Computed values

At the PBE+U level, Na$_{2}$SnCr$_{3}$O$_{8}$ [P6$_{3}$mc, no. 186] shows a volume per atom of 12 A^3/atom. At the PBE level, ordered Ga$_{0.5}$Al$_{0.5}$N [P3m1, no. 156] ([1$\bar{1}$00] axis strained uniaxially by -2%) shows a volume per atom of 11 A^3/atom. At the PBEsol level, Ta$_{4}$Co$_{6}$RhCu [Cm, no. 8] shows a volume per atom of 13 A^3/atom. At the rev-vdW-DF2 level, GeSnO2 [P21/m] shows a volume per atom of 16 A^3/atom. According to vdW-DF-cx, AgInSeS [I2$_{1}$2$_{1}$2$_{1}$, no. 24] has a volume per atom of 26 A^3/atom. At the PBEsol level, ordered CdS$_{0.5}$Te$_{0.5}$ [P3m1, no. 156] ((0001) plane strained biaxially by +3%) shows a volume per atom of 30 A^3/atom. Measurements on unstrained HfPtSi (Pnma) find a volume of 15.91 Å³/atom (diffraction). According to PET-OMat-S+D3(BJ) (machine-learned potential), HfPtSi [Pnma] (+1.5% uniaxial strain along [001]) has a volume per atom of 16 A^3/atom. According to PET-OMat-S+D3(BJ) (machine-learned potential), CdI2-type HfSe$_{2}$ ((0001) plane strained biaxially by +3%) has a volume per atom of 25 A^3/atom. At the PBEsol level, Hf$_{2}$CoCuSn$_{2}$ [P3m1, no. 156] shows a volume per atom of 18 A^3/atom. At the MACE-MPA-0+D3(BJ) (machine-learned potential) level, Hf$_{3}$Si$_{3}$N$_{8}$ [C2, no. 5] (under 20 GPa) shows a volume per atom of 10 A^3/atom. At the PET-OMAD-S (machine-learned potential) level, Pb$_{3}$S$_{2}$Se [P$\bar{3}$m1, no. 164] shows a volume per atom of 27 A^3/atom. According to SevenNet-0 (machine-learned potential), MgCNi$_{3}$ [Pm$\bar{3}$m, no. 221] ((001) plane strained biaxially by -1.6%) has a volume per atom of 11 A^3/atom. At the PET-MAD-S 1.6+D3(BJ) (machine-learned potential) level, ZrTiO4 [Pc] (+1.5% uniaxial strain along [100]) shows a volume per atom of 11 A^3/atom. According to PBEsol, FeCoPd [P3m1, no. 156] ([0001] axis strained uniaxially by -1%) has a volume per atom of 12 A^3/atom. At the GFN1-xTB (tight binding) level, WNb$_{6}$ [Fmmm, no. 69] ([100] axis strained uniaxially by -2.4%) shows a volume per atom of 18 A^3/atom. At the PBE level, Lu2CrGa8 [P4/mmm] shows a volume per atom of 18 A^3/atom. At the PBEsol level, ordered Mg$_{0.5}$Zn$_{0.5}$Se [P3m1, no. 156] ([0001] axis strained uniaxially by +2.25%) shows a volume per atom of 24 A^3/atom. At the PBEsol level, Bi$_{2}$RuVO$_{6}$ [P4/mmm, no. 123] shows a volume per atom of 12 A^3/atom. At the PBE+D3(BJ) level, ε-InSe [P$\bar{6}$m2, no. 187] shows a volume per atom of 29 A^3/atom. When ZnTe (P63mc) is measured, the volume is 27.59 Å³/atom (diffraction). At the PBE level, wurtzite ZnTe shows a volume per atom of 31 A^3/atom. According to GFN1-xTB (tight binding), GaAlP2 [P3m1] (at 5 GPa) has a volume per atom of 21 A^3/atom. According to PBEsol, Cu$_{3}$GaN [Pm$\bar{3}$m, no. 221] (under 7.5 GPa) has a volume per atom of 11 A^3/atom. According to MACE-MPA-0+D3(BJ) (machine-learned potential), NaLaZr$_{2}$O$_{6}$ [Amm2, no. 38] has a volume per atom of 14 A^3/atom. According to PBEsol, Ti$_{2}$CN [P4/mmm, no. 123] ([100] axis strained uniaxially by +1.6%) has a volume per atom of 10 A^3/atom. At the PBE+U level, CsNaCrO3 [Cmcm] shows a volume per atom of 16 A^3/atom. According to MACE-MPA-0 (machine-learned potential), Sr3CuFe2O6 [P4/mmm] (+0.75% uniaxial strain along [100]) has a volume per atom of 14 A^3/atom. At the GFN1-xTB (tight binding) level, Ga4As3Bi [Pmm2] (-1.5% biaxial strain in the (001) plane) shows a volume per atom of 27 A^3/atom. At the LDA level, ordered MnSe$_{0.5}$Te$_{0.5}$ [P4mm, no. 99] shows a volume per atom of 19 A^3/atom. At the PET-OMat-S+D3(BJ) (machine-learned potential) level, ordered W$_{0.5}$Mo$_{0.5}$S$_{1.5}$Se$_{0.5}$ [P3m1, no. 156] ([0001] axis strained uniaxially by -2.4%) shows a volume per atom of 18 A^3/atom. At the SevenNet-0 (machine-learned potential) level, RbNaH2O2 [Pm] (-2% uniaxial strain along [001]) shows a volume per atom of 17 A^3/atom. According to SevenNet-l3i5+D3(BJ) (machine-learned potential), MgSnO$_{2}$ [P4mm, no. 99] has a volume per atom of 17 A^3/atom. Measurements on unstrained SiC (R3m) find a volume of 10.36 Å³/atom (diffraction). According to PBEsol, 4H-SiC [P63mc] (-0.8% biaxial strain in the (11-20) plane) has a volume per atom of 10 A^3/atom.